With revTPSS, we obtain for rhombohedral bismuth ruthenium aluminum oxide (Bi2RuAlO6) in No. 148 ((0001) biaxial strain, ε = +0.5%) a total magnetic moment per atom of 0.10 μB/atom.

Calculations on monoclinic Ca2N2Br in No. 15 with PBEsol yield a formation energy from the elements of -1.26 eV per atom.

With optPBE-vdW, we obtain for Co3Pt2Cu in C2/m a density of states within about 0.2 eV of the Fermi energy of 0.862 states/eV per atom, a spin polarization near E_F of -62.40 % and a highest spin magnetic moment among all atomic sites of 1.797 μ_B.

Calculations on Mg2BeCd3Te6 in P3m1 (-0.5% biaxial strain in the (0001) plane) with HSE06 yield a perpendicular strain ε_⊥ along the (0001) normal of 0.368 %.

With PBEsol, we obtain for hexagonal Au9InSn2 intermetallic in No. 187 ((0001) biaxial strain, ε = +3%) (remark: doubtful) a strain energy E_s of 2.824 meV per atom.

With HSE06, we obtain for MgCdHg2Se4 in Pmm2 a volumetric mass density of 6.204 g/cc and an average nearest-neighbour interatomic distance of 2.623 angstrom.

With PBEsol+DMFT, we obtain for trigonal barium scandium rhodium oxide (BaScRhO6) in No. 163 ((0001) biaxial strain, ε = -2%) a maximum long-time d-shell magnetic moment in the paramagnetic phase of 0.582 μ_B and a maximum short-time (τ = 0) d-shell moment of 1.653 μ_B.

With PBEsol, we obtain for tetragonal uranium nickel silicide (UNi5Si3) in No. 123 a volumetric mass density of 8.964 g/cc, an average nearest-neighbour interatomic distance of 2.384 angstrom, a lattice constant a of 3.900 angstrom, a cell parameter along the c axis of 7.498 angstrom and an average Ni-site bond length (first coordination sphere) of 2.421 angstrom.

Calculations on tetragonal MoW3Co8 intermetallic in No. 115 with HSE12 yield a density of states within about 0.4 eV of the Fermi energy of 0.289 states/eV per atom, a spin polarization near E_F of -7.38 % and a highest spin magnetic moment among all atomic sites of 2.235 μ_B.

Calculations on cubic yttrium aluminum nitride (Y3AlN) in No. 221 with N12 yield a minimum optical phonon frequency ω_min at the Γ point (imaginary modes negative) of 143.9 cm⁻¹.

Calculations on PbTiO3 in R3m (on the lattice of PbHfO3) with HSE06 yield a median optical transition energy of 7.018 eV.

With LAK, we obtain for tetragonal Bi2O2Se in No. 139 (+0.75% shear deformation between [001] and [100]) a strain energy E_s of 0.026 meV per atom and a stress in shear of -0.009 GPa.

With r2SCAN+SOC, we obtain for tetragonal ZrAg6Al intermetallic in No. 123 a formation energy from the elements of 0.00 eV per atom.

With PET-OMat-S (machine-learned potential), we obtain for rhombohedral Sc2Rh4ZnPb intermetallic in No. 166 a Hill shear modulus of 60.13 GPa, a polycrystalline Young's modulus (Hill) of 158.3 GPa, a C11 of 235.7 GPa, a C12 of 105.6 GPa, a C13 of 93.30 GPa and a C33 of 237.8 GPa.

With HSE12s, we obtain for Cd6Co in R-3 (remark: doubtful; without LO-TO splitting) a highest phonon wavenumber at q = 0 (without LO–TO splitting) of 124 cm⁻¹.

With PBEsol, we obtain for tetragonal calcium iridium arsenide (Ca2Ir3As4) in No. 99 (ε_[001] = -0.75%, uniaxial) (remark: doubtful) a density of states within about 0.2 eV of the Fermi energy of 0.406 states/eV per atom.

With PBEsol+DMFT, we obtain for cubic VMn3 intermetallic in No. 221 a maximum long-time d-shell magnetic moment in the paramagnetic phase of 0.791 μ_B, a maximum short-time (τ = 0) d-shell moment of 2.176 μ_B and a mass enhancement factor of 1.827.

With PET-OMat-S (machine-learned potential), we obtain for tetragonal Zr8FeCoZn2 intermetallic in No. 139 an average volume per atom of 19.4 Å³/atom.

With r²SCAN, we obtain for monoclinic rubidium potassium lithium phosphide (RbKLiP) in No. 11 an average volume per atom of 29.9 Å³/atom.

Calculations on Ca2MnCrF10 in P-1 (at 6 GPa) with OFR2 yield a highest spin magnetic moment among all atomic sites of 3.622 μ_B.

With PBEsol, we obtain for 51R-SiC (ε_[0001] = +3.6%, uniaxial) an average volume per atom of 10.7 Å³/atom. When unstrained SiC (51-layer polytype, R3m) is measured, the volume is 10.34 Å³/atom (diffraction).

With mBEEF, we obtain for trigonal tantalum niobium nitride (TaNb7N4) in No. 156 a density of states within about 0.4 eV of the Fermi energy of 0.434 states/eV per atom.

Calculations on tetragonal scandium chromium oxide (ScCrO4) in No. 141 (initially I41/amd) with r²SCAN yield a lattice constant a of 6.797 angstrom, a cell parameter along the c axis of 6.093 angstrom, a volumetric mass density of 3.798 g/cc, an average nearest-neighbour interatomic distance of 1.775 angstrom and a minimum distance from Cr to any other atom of 1.702 angstrom.

With PET-OMat-S (machine-learned potential), we obtain for tetragonal Tl2SiSTe2 in No. 107 a minimum optical phonon frequency ω_min at the Γ point (imaginary modes negative) of -48.67 cm⁻¹.

Calculations on Heusler-type Mn3Si (+1% (001) biaxial strain, out-of-plane dimension fixed) with PBEsol (remark: doubtful) yield a density of states within about 0.2 eV of the Fermi energy of 0.933 states/eV per atom, a mean carrier speed at the Fermi energy of 1.794 10⁵ m/s, a spin polarization near E_F of 78.91 %, a highest spin magnetic moment among all atomic sites of 2.352 μ_B, a magnetocrystalline anisotropy energy (MAE, easy axis positive) of -0.003 meV per atom and a volumetric magnetocrystalline anisotropy K_mc (positive for easy axis, negative for easy plane) of -0.038 MJ/m³. In the lab, unstrained Mn3Si (D0_3, Fm-3m) shows an ordered moment of 0.19 μB (for Mn, 4.2 K, B/D sites).

Calculations on Cr2NbWN4 in P3m1 (+1.6% biaxial strain in the (0001) plane, other dimensions held) with r²SCAN (remark: doubtful) yield a strain energy E_s of 10.72 meV per atom.

Calculations on CrB-type ZrSi (ε_[001] = -1%, uniaxial) with r²SCAN yield a maximum distance from Si to its first-shell neighbors of 2.924 angstrom and an average transverse strain of 0.294 %.

With PBEsol, we obtain for cubic rubidium potassium mercury antimonide (RbKHgSb) in No. 216 a density of states within about 0.2 eV of the Fermi energy of 0.548 states/eV per atom, a mean carrier speed at the Fermi energy of 3.578 10⁵ m/s and an E − E(P-6m2) of 19.94 meV per atom.

With HSE06, we obtain for TlInO2 in Ima2 a formation energy from the elements of -1.15 eV per atom.

With RPA@r2SCAN, we obtain for NbV5C4 in P4/m a formation energy from the elements of -0.28 eV per atom.

Calculations on cubic cesium thallium ruthenium chloride (CsTlRuCl6) in No. 216 with TM yield a density of states within about 0.2 eV of the Fermi energy of 0.737 states/eV per atom, a spin polarization near E_F of -100 % and a highest spin magnetic moment among all atomic sites of 1.403 μ_B.

With SOGGA, we obtain for PdPtSi2 in P4mm (+0.5% uniaxial strain along [100]) a density of states within about 0.2 eV of the Fermi energy of 0.185 states/eV per atom, a mean carrier speed at the Fermi energy of 7.379 10⁵ m/s, a strain energy E_s of 0.103 meV per atom and a stress along the uniaxial loading direction (positive for tension) of 0.506 GPa.